First-principles data

[r2SCAN] EuNi2Ga3 (space group Cmcm): formation energy from the elements = -0.6 eV atom⁻¹
[r2SCAN] NiAs-type iron monoantimonide: formation energy from the elements = 0.1 eV atom⁻¹ [experiment: formation enthalpy -10 kJ/mol (298 K)]
[r2SCAN] SrAu3Ge (space group P4/nmm, #129): formation energy from the elements = -0.6 eV atom⁻¹
[r²SCAN+rVV10] stannite Cu2BeSnS4: formation energy from the elements = -0.6 eV atom⁻¹
[r2SCAN] Ti3Mo3B4 (space group Amm2, #38): formation energy from the elements = -0.7 eV atom⁻¹
[r²SCAN+U] V2SiO5 (space group Fddd, #70): formation energy from the elements = -2.8 eV atom⁻¹
[r2SCAN] ZnMn3O7 (space group R-3, #148): formation energy from the elements = -1.9 eV atom⁻¹
[r2SCAN] Mn2Pd3 (space group Cmmm): formation energy from the elements = -0.5 eV atom⁻¹
[r²SCAN+rVV10] Pb2Bi2Po2S3 (space group P-3m1, #164): formation energy from the elements = -0.4 eV atom⁻¹
[r2SCAN] Ca4Al2Si2O11 (space group C2, #5): formation energy from the elements = -3.3 eV atom⁻¹
[r2SCAN] Na2Ti3O7 (space group P21/m): formation energy from the elements = -3.0 eV atom⁻¹ [experiment: formation enthalpy -3482 kJ/mol (298 K, Kubaschewski's thermochemical tables)]
[r2SCAN] Mg2Rh3Si (space group R-3m, #166): formation energy from the elements = -0.6 eV atom⁻¹
[r2SCAN] ZrVF6 (space group Fm-3m, #225): formation energy from the elements = -3.7 eV atom⁻¹
[r2SCAN] Zr9Ni11 (space group I4/m, #87): formation energy from the elements = -0.4 eV atom⁻¹
[r2SCAN] BiCu3S4 (space group Pmn21): formation energy from the elements = -0.3 eV atom⁻¹
[r2SCAN] L12 Fe3Ge: formation energy from the elements = -0.1 eV atom⁻¹
[r2SCAN] NiAs-type IrSn (space group P63/mmc): formation energy from the elements = -0.3 eV atom⁻¹
[r²SCANh] Cs2CuMnCl6 (space group C2/m, #12): formation energy from the elements = -1.7 eV atom⁻¹
[r2SCAN] ordered MgSe0.8S0.2 (space group I-4, #82): formation energy from the elements = -1.5 eV atom⁻¹
[r²SCAN+rVV10] Ca2OI2 (space group Ibam, #72): formation energy from the elements = -2.4 eV atom⁻¹
[HSE06] AuInSe2 (space group I-42m, #121): formation energy from the elements = -0.5 eV atom⁻¹
[r2SCAN] BaAl3Si (space group I4mm): formation energy from the elements = -0.3 eV atom⁻¹
[r2SCAN] NaCuSe2 (space group Pnnm, #58): formation energy from the elements = -0.6 eV atom⁻¹
[r2SCAN] Cd3SiO5 (tricadmium silicate) (space group P-43m, #215): formation energy from the elements = -1.8 eV atom⁻¹
[HSE06] ordered ZnSe0.2S0.8 (space group I-4m2, #119): formation energy from the elements = -0.9 eV atom⁻¹
[r2SCAN] PdGa2 (space group Fm-3m, #225): formation energy from the elements = -0.4 eV atom⁻¹
[r2SCAN] Sr2Ca2As2O (space group I4/mmm, #139): formation energy from the elements = -2.0 eV atom⁻¹
[HSE06+D3] CuZn2GaTe4 (space group I-42m): formation energy from the elements = -0.4 eV atom⁻¹
[r2SCAN] CaAs3 (space group P-1, #2): formation energy from the elements = -0.7 eV atom⁻¹
[r2SCAN] Sc4Hf3O12 (space group P-1, #2): formation energy from the elements = -3.8 eV atom⁻¹
[r2SCAN] CrTa2S6 (space group C2/m, #12): formation energy from the elements = -1.1 eV atom⁻¹
[r2SCAN] BaUSi2O8 (space group Cmcm, #63): formation energy from the elements = -3.2 eV atom⁻¹